| Compound | Space group | System | measured | Method | Mean atomic volume [Å³ per atom] |
|---|---|---|---|---|---|
| hafnium silicate (HfSiO4) | #141 | +3% isotropic strain within the (001) plane | unstrained HfSiO4 (I41/amd): volume 10.73 Å³/atom (diffraction) | PET-OMat-S+D3(BJ) (machine-learned potential) | 11 |